{"compound": "NaCl-type indium monoselenide", "method": "DFT (LDA)", "DOS near EF (about ±0.2 eV) [states/eV per atom]": 0.490, "mean Fermi velocity ⟨vF⟩ [10⁵ m/s]": 8.665}
{"compound": "Ti2ZrHfTe8", "space_group": "No. 10", "method": "PBE+D3(BJ)", "remark": "doubtful", "DOS near EF (about ±0.4 eV) [states/eV per atom]": 0.395}
{"compound": "AlIn3Au2", "space_group": "No. 65", "method": "DFT-PBEsol", "mass density [g/cm³]": 9.682, "average nearest-neighbour interatomic distance [Å]": 2.708, "lattice constant a [Å]": 9.152, "cell parameter along the b axis [Å]": 12.81, "unit cell dimension c [Å]": 4.477, "mean distance between the gold site and the 8 closest atoms [Å]": 2.777}
{"compound": "4H-germanium", "space_group": "No. 194", "system": "+0.75% biaxial strain in the (0001) plane", "method": "GFN1-xTB (tight binding)", "E_strain [meV atom⁻¹]": 1.185, "⟨σ∥⟩ (tension positive) [GPa]": 1.025}
{"compound": "FeNi", "space_group": "No. 12", "system": "-0.75% biaxial strain in the (001) plane", "method": "SevenNet-l3i5 (machine-learned potential)", "average volume per atom [Å³/atom]": 11.4, "observed": "unstrained FeNi (P4/mmm): volume = 11.49 Å³/atom (diffraction)"}
{"compound": "GeSi3", "space_group": "P-4m2", "method": "Tersoff (force field)", "frequency of the lowest Γ-point optical mode (negative values denote imaginary frequencies) [cm-1]": 208.8}
{"compound": "W3Mo5N8", "space_group": "P-3m1", "method": "PET-OMat-S (machine-learned potential)", "remark": "without LO-TO splitting", "maximum zone-center phonon frequency (no LO-TO splitting) [cm-1]": 617}
{"compound": "YPd3", "space_group": "Pm-3m", "system": "on the lattice of YAl3", "method": "PET-OMat-S (machine-learned potential)", "aggregate compressional wave velocity VP [km s⁻¹]": 3.711, "isotropic aggregate VS [km s⁻¹]": 1.971, "Debye temperature from elastic wave velocities [K]": 244.1, "observed": "unstrained YPd3 (Pm-3m): Debye temperature = 312 K (polycrystal, calorimetric, low-temperature specific heat)"}